{"formula": "CsKAgSb", "sg": "P21/m", "xc": "r²SCAN", "average distance d_avg from Ag to the 2 nearest atoms [Å]": 2.697}
{"formula": "CGe3Si2", "sg": "Imm2", "xc": "PET-OMAD-S (machine-learned potential)", "lowest Γ-point phonon frequency excluding acoustic modes (imaginary reported as negative) [cm⁻¹]": 98.23}
{"formula": "CGaTa2", "sg": "R3m", "xc": "r²SCAN", "remark": "without LO-TO splitting", "ω_max(Γ) [cm⁻¹]": 660}
{"formula": "ORb2", "sg": "P42/mnm", "xc": "LDA", "atomic volume [A^3/atom]": 27.8, "measured": "ORb2 (Fm-3m): volume 25.52 Å³/atom (diffraction)"}